DFT results

Crystal, Symmetry, Case, expt., Functional, Remark, Result
BaCa11(O2)6F12, P1, -, -, r2SCAN, -, volume 14 Å^3/atom
bismuthinite (Bi2S3), -, -, "formation enthalpy = -143.1 kJ/mol, or -0.2966 eV/atom (298 K, tabulated standard enthalpy of formation)", r²SCAN+rVV10, -, ΔEf -0.4 eV atom⁻¹
Ni10SnGeO8(BO3)4, P21/m, -, -, r²SCAN+U, -, mass density 5.55 g/cm^3; energy relative to competing phases 2 meV per atom
Bi6Ca4O13, Amm2, Li at an interstitial site (Li_i), -, "the study of a defect (r²SCAN, against HSE06's band edges, with one trapped carrier's self-interaction removed)", -, "defect formation energy E_f (EF at midgap, most favorable chemical potentials) 0.34 eV; formation energy of the interstitial with the Fermi level at midgap, referenced to the pure element -1.61 eV"
Ho3GaO6, Cmc21, -, -, HSE06, 4f levels left out, calculated bandgap energy 5.3 eV
Ca3Se2Cl2, R-3m, -, -, r²SCAN+rVV10, -, volume 26 Å^3/atom
Sc18ZnY8N27, P3m1, (10-11)-oriented surface, -, r2SCAN, -, surface energy σ 1.6 J/m^2
Gd3GaO, Pm-3m, (111) surface, -, r²SCAN+rVV10, -, surface energy σ 1.3 J/m^2